Simulation summary

DFT (r2SCAN) predicts that Mg2Zn2Cd2S4TeSe (space group Cm) (1 + 1 superlattice) has a directionally averaged hole effective mass (harmonic mean) of 0.353 m_e. hybrid DFT (HSE06) gives IrRhGe2 (space group Pmc21) (periodic 1/1 multilayer) (remark: doubtful: it relaxed to a cell whose proportions differ from the given one's by over 8%) a calculated E_gap of 0.00 eV. DFT-PBEsol gives CoPdMnNi (space group R-3m) (periodic 4/4 multilayer) a density of states N(E) averaged over approximately E_F ± 0.4 eV of 1.409 states/eV per atom, a spin polarisation of the electronic states near the Fermi level of -17.27 % and a largest atomic spin magnetic moment of 1.784 μ_B. SevenNet-l3i5 (machine-learned potential) gives TaVCo2Ni2Si6 (space group Pm) (periodic 1/1 multilayer) a ΔE_f of -0.42 eV atom⁻¹. mBJ predicts that K2ScInO4 (space group P-3m1) (periodic 1/1 multilayer) (remark: doubtful) has a directionally averaged hole effective mass (harmonic mean) of 1.691 m_e. DFT (r2SCAN) gives Cr3Fe3N2 (space group P321) (periodic 1/1 multilayer) (remark: doubtful) a ΔE_f of -0.01 eV atom⁻¹. DFT-PBEsol predicts that Zr2WSiGe (space group Pmc21) (2 + 2 superlattice) has an atomic volume of 17.0 Å3/atom. DFT (LDA) gives orthorhombic TiNiSi (space group Pnma) a calculated E_gap of 0.00 eV. DFT (r2SCAN) predicts that LaAlTe2 (space group Pm) has an electron band mass of 0.42 m_e. PET-OMat-S (machine-learned potential) predicts that Ba2Sr2Hg3Ga (space group Pm) (periodic 2/2 multilayer) has an atomic volume of 35.7 Å3/atom. SevenNet-0 (machine-learned potential) predicts that Cr3Sn (space group Pm-3n) has a VRH Poisson's ratio of 0.410, a speed of sound (longitudinal, polycrystalline) of 5.716 km/s, a transverse sound velocity v_t of the polycrystalline aggregate of 2.230 km/s and a Debye temperature from elastic constants of 317.7 K. DFT (r2SCAN) gives Fe4Co2SiGe (space group P-4m2) (periodic 1/1 multilayer) (remark: doubtful: two programs disagree under PBEsol) a reflectivity at 589 nm of 60.92 %, an Im(ñ) at 589 nm of 3.902 and an Im(ñ) at 193 nm of 1.862. RPA@r²SCAN gives TlKCdO2 (space group I4mm) a ΔE_f of -0.91 eV atom⁻¹. HSE06+D3(BJ) predicts that a free-standing 2D crystal of Ta2CSeTe (bilayer, parallel stacking, Te over Ta) has a calculated E_gap of 0.00 eV. DFT (r2SCAN) predicts that AuIn (space group Pnma) has an atomic volume of 21.3 Å3/atom. HSE06+D3(BJ) predicts that a free-standing 2D crystal of InGaSe2 (bilayer, parallel stacking, Se over Se) (remark: doubtful) has an electron affinity (EA) of 3.90 eV. DFT (LDA) gives antifluorite Mg2C a speed of sound (longitudinal, polycrystalline) of 9.219 km/s, a transverse sound velocity v_t of the polycrystalline aggregate of 5.858 km/s and a Debye temperature from elastic constants of 819.5 K. PBEsol+DMFT predicts that CrB-type TiB has a maximum PM-phase persistent d-shell moment of 0.122 μ_B, a highest instantaneous on-site magnetic moment of the d electrons of 1.575 μ_B and a QP mass enhancement of 1.139. WC predicts that TaTiNb4Mo6 (space group Cmmm) (periodic 1/1 multilayer) has a density of states N(E) averaged over approximately E_F ± 0.4 eV of 0.896 states/eV per atom. hybrid DFT (HSE06) gives CaSeO4 (space group I41/a) a directionally averaged hole effective mass (harmonic mean) of 5.237 m_e. DFT-PBEsol predicts that La2Co2NiPt (space group Pmma) (1 + 1 superlattice) has a ΔE_f of -0.32 eV atom⁻¹. vdW-DF-cx predicts that La2Rh2B2CN (space group P4mm) (periodic 1/1 multilayer) has a ΔE_f of -0.91 eV atom⁻¹. HSEsol predicts that a sheet of CoSe (two layers, turned 180°, Se over Se) has a calculated E_gap of 0.00 eV. HISS predicts that CoAgCu4 (space group Amm2) (periodic 1/1 multilayer) has a net magnetic moment μ of 0.32 μ_B/atom. MS-B86bl gives TiBrClI2 (space group Cmmm) (periodic 1/1 multilayer) (remark: doubtful) a directionally averaged hole effective mass (harmonic mean) of 1.346 m_e. MS-PBEl gives Co3Ga (space group I4/mmm) (remark: doubtful: it includes the strain energy of another functional's geometry) a ΔE_f of -0.18 eV atom⁻¹. DFT (r2SCAN) gives ZrNbCN (space group Pmma) a ΔE_f of -1.21 eV atom⁻¹. r²SCAN+D3(BJ) gives 1T-SnSe2 an atomic volume of 26.3 Å3/atom. In experiments on SnSe2 (P-3m1), the volume is 25.64 Å³/atom (diffraction). PET-OMAD-S (machine-learned potential) predicts that Y3PSbAs (space group Pmmn) (periodic 2/2 multilayer) has a ΔE_f of -1.46 eV atom⁻¹. PET-OMat-S (machine-learned potential) predicts that Rb2K2AgAuP2 (space group Pm) (periodic 2/2 multilayer) has an atomic volume of 31.1 Å3/atom. MACE-MPA-0 (machine-learned potential) predicts that TiNi2SiGe (space group I4mm) (periodic 1/1 multilayer) has a Debye temperature from elastic constants of 470.2 K. DFT (LDA) predicts that Ca2Mg4Se3S3 (space group P2/m) (1 + 1 superlattice) has a directionally averaged hole effective mass (harmonic mean) of 0.419 m_e.